{"formula": "ordered Mg₀.₂₅Zn₀.₇₅O", "sg": "#121", "case": "+0.5% strain applied along the [100] axis", "xc": "GW (G0W0 from HSE06)", "calculated band gap [eV]": 3.8, "measured": "Mg0.25Zn0.75O (alloy, wurtzite, P63mc): band gap = 3.8 eV (film, 300 K, optical absorption)"}
{"formula": "ZrS", "sg": "#129", "case": "(001) in-plane biaxial strain of +1%", "xc": "HSE06", "calculated band gap [eV]": 0.0, "measured": "unstrained ZrS (NaCl type, Fm-3m): band gap = 0 eV (a metal, no gap)"}
{"formula": "AgCuHgGeSe4", "sg": "I-4", "case": "-0.5% biaxial strain in the (100) plane", "xc": "HISS", "calculated band gap [eV]": 0.9}
{"formula": "Al₂BP₂As", "sg": "#156", "case": "(101̄0) in-plane biaxial strain of -1%", "xc": "evGW0@r²SCAN", "calculated band gap [eV]": 1.8}
{"formula": "Mg₂SiO₄", "sg": "#164", "case": "(0001) in-plane biaxial strain of +1%", "xc": "r2SCAN", "calculated band gap [eV]": 5.5, "measured": "unstrained Mg2SiO4 (forsterite, Pnma): band gap = 8.8 eV"}
{"formula": "ordered Mg₀.₅Zn₀.₅O", "sg": "#129", "case": "+1.5% strain applied along the [100] axis", "xc": "revM11", "calculated band gap [eV]": 9.9, "measured": "Mg0.5Zn0.5O (alloy): band gap = 4.5 eV (film)"}
{"formula": "ZnBa₂F₆", "sg": "#164", "case": "-0.75% strain applied along the [0001] axis", "xc": "WC", "calculated band gap [eV]": 5.8}
{"formula": "In₂O₃", "sg": "#12", "case": "+3% [100] uniaxial strain, lateral dimensions fixed", "xc": "r²SCAN+D4", "calculated band gap [eV]": 1.0, "measured": "In2O3 (Ia-3): optical gap = 3.75 eV (direct, undoped)"}
{"formula": "La₂SrS₂F₄", "sg": "#139", "case": "(001) in-plane biaxial strain of +0.5%", "xc": "r²SCAN+rVV10", "calculated band gap [eV]": 2.2}
{"formula": "Al₂RuTi₃", "sg": "#123", "xc": "HSE06", "calculated band gap [eV]": 0.0}
{"formula": "RuNiPd₈V₂", "sg": "#12", "case": "+0.8% strain applied along the [010] axis", "xc": "HISS", "calculated band gap [eV]": 0.0}
{"formula": "Sn₂MgSe₃", "sg": "#164", "xc": "PBEsol", "calculated band gap [eV]": 0.0}
{"formula": "SnS", "sg": "Cmc21", "xc": "PBE0", "calculated band gap [eV]": 1.7, "measured": "SnS (alpha-SnS, orthorhombic Pnma): band gap = 1.05 eV"}
{"formula": "15R-ZnS", "case": "-3% strain applied along the [11̄00] axis", "xc": "r2SCAN", "calculated band gap [eV]": 2.7, "measured": "unstrained ZnS (cubic, F-43m): band gap = 3.68 eV (298 K)"}
{"formula": "Pb2SeTe", "sg": "R-3m", "xc": "r2SCAN", "calculated band gap [eV]": 0.9, "measured": "PbSe0.5Te0.5 (alloy, Fm-3m): band gap = 0.3 eV (300 K, optical gap)"}
{"formula": "SnGa₂Sr₃Si", "sg": "#44", "case": "sheared by +0.75% between the [001] and [100] axes", "xc": "r2SCAN", "calculated band gap [eV]": 0.0}